Computed values

According to revPBE+D3, alpha-chromic oxide has an elastic tensor component C33 of 326 GPa, an elastic tensor component C44 of 144 GPa and an elastic tensor component C66 of 89.0 GPa. In experiments on Cr2O3 (R-3c), the C33 is 362 GPa (eskolaite, 298 K) and the C44 is 159 GPa (eskolaite, 298 K). According to AM05, B2 CoTi (Pm-3m) has an elastic tensor component C33 of 221 GPa, an elastic tensor component C44 of 61.6 GPa and an elastic tensor component C66 of 61.6 GPa. When CoTi (Pm-3m) is measured, the C44 is 68 GPa (rectangular parallelepiped resonance). According to rev-vdW-DF2, karrooite (magnesium dititanate) (Cmcm) has an elastic tensor component C33 of 250 GPa, an elastic tensor component C44 of 76.8 GPa and an elastic tensor component C66 of 51.4 GPa. At the r2SCAN level, antifluorite diberyllium boride (Fm-3m) shows an elastic tensor component C33 of 271 GPa, an elastic tensor component C44 of 143 GPa and an elastic tensor component C66 of 143 GPa. At the r2SCAN level, corundum-type titanium sesquioxide shows an elastic tensor component C33 of 319 GPa, an elastic tensor component C44 of 111 GPa and an elastic tensor component C66 of 98.8 GPa. At the rev-vdW-DF2 level, diamond cubic elemental silicon shows an elastic tensor component C33 of 153 GPa, an elastic tensor component C44 of 75.2 GPa and an elastic tensor component C66 of 75.2 GPa. In experiments on it, the C33 is 166.1 GPa (single crystal, sample axes, axes 1 and 2 not cube axes, laser ultrasonics group velocity) and the C44 is 80 GPa (cubic). According to PBEsol, B1 rubidium iodide has an elastic tensor component C33 of 27.4 GPa, an elastic tensor component C44 of 2.8 GPa and an elastic tensor component C66 of 2.8 GPa. Measurements on it find a C44 of 2.77 GPa (single crystal, 300 K). At the PBE level, monoclinic lanthanum orthophosphate shows an elastic tensor component C33 of 146 GPa, an elastic tensor component C44 of 42.3 GPa and an elastic tensor component C66 of 43.1 GPa. According to r2SCAN+rVV10, cubic SrTiO3 (Pm-3m) has an elastic tensor component C33 of 364 GPa, an elastic tensor component C44 of 124 GPa and an elastic tensor component C66 of 124 GPa. Experimentally, it has a C44 of 121.5 GPa (cubic, single crystal, 298 K). According to LAK, half-Heusler BiPdGd has an elastic tensor component C33 of 112 GPa, an elastic tensor component C44 of 36.7 GPa and an elastic tensor component C66 of 36.7 GPa. According to SCAN, rock-salt MgS (Fm-3m) has an elastic tensor component C33 of 154 GPa, an elastic tensor component C44 of 60.9 GPa and an elastic tensor component C66 of 60.9 GPa. According to rVV10, hexagonal rhenium diboride (P6_3/mmc) has an elastic tensor component C33 of 990 GPa, an elastic tensor component C44 of 252 GPa and an elastic tensor component C66 of 242 GPa. As measured, ReB2 (P63/mmc) has a C33 of 1023 GPa (hexagonal ReB2 type, 295 K, resonant ultrasound spectroscopy), a C44 of 269 GPa (hexagonal ReB2 type, 295 K, resonant ultrasound spectroscopy) and a C66 of 241 GPa (hexagonal ReB2 type, 295 K, resonant ultrasound spectroscopy). At the r2SCAN+D3 level, barringerite (diiron phosphide) shows an elastic tensor component C33 of 356 GPa, an elastic tensor component C44 of 136 GPa and an elastic tensor component C66 of 120 GPa. According to B3LYP, tetragonal titanium dodecaberyllide has an elastic tensor component C33 of 325 GPa, an elastic tensor component C44 of 132 GPa and an elastic tensor component C66 of 119 GPa. According to r2SCAN+D3, zinc-blende InAs (F-43m) has an elastic tensor component C33 of 84.7 GPa, an elastic tensor component C44 of 39.0 GPa and an elastic tensor component C66 of 39.0 GPa. As measured, InAs (F-43m) has a C44 of 39.6 GPa (cubic ZnS structure). At the revTPSS level, rocksalt rubidium fluoride (Fm-3m) shows an elastic tensor component C33 of 49.5 GPa, an elastic tensor component C44 of 11.1 GPa and an elastic tensor component C66 of 11.1 GPa. As measured, RbF (Fm-3m) has a C44 of 9.1 GPa (rock salt, single crystal). According to RPBE, fcc gold has an elastic tensor component C33 of 134 GPa, an elastic tensor component C44 of 22.2 GPa and an elastic tensor component C66 of 22.2 GPa. Experiment gives Au (Fm-3m) a C44 of 42 GPa (cubic, single crystal, 296.5 K). At the revPBE+D3 level, rocksalt europium(II) selenide shows an elastic tensor component C33 of 140 GPa, an elastic tensor component C44 of 21.7 GPa and an elastic tensor component C66 of 21.7 GPa. As measured, it has a C44 of 22.8 GPa (cubic, 77 K). According to LDA, half-Heusler CoZrSb (F-43m) has an elastic tensor component C33 of 311 GPa, an elastic tensor component C44 of 75.7 GPa and an elastic tensor component C66 of 75.7 GPa. According to BEEF-vdW, orthorhombic Mg10Si3O18H4 (Pnn2) has an elastic tensor component C33 of 259 GPa, an elastic tensor component C44 of 79.3 GPa and an elastic tensor component C66 of 80.5 GPa. According to HSE06+D3, body-centered orthorhombic beryllium dihydride has an elastic tensor component C33 of 102 GPa, an elastic tensor component C44 of 35.2 GPa and an elastic tensor component C66 of 29.0 GPa. At the HSE06 level, TmPO4 (I41/amd) shows an elastic tensor component C33 of 399 GPa, an elastic tensor component C44 of 84.4 GPa and an elastic tensor component C66 of 23.3 GPa. Experiment gives it a C44 of 67 GPa (zircon, earlier measurement) and a C66 of 16 GPa (zircon, earlier measurement). According to r2SCAN0, cubic C (carbon) (Fd-3m) has an elastic tensor component C33 of 1174 GPa, an elastic tensor component C44 of 626 GPa and an elastic tensor component C66 of 626 GPa. When C (Fd-3m) is measured, the C44 is 576 GPa (diamond, single crystal, 298 K, adiabatic). According to r2SCANh, Y-124 (Y-124) has an elastic tensor component C33 of 208 GPa, an elastic tensor component C44 of 12.7 GPa and an elastic tensor component C66 of 61.1 GPa.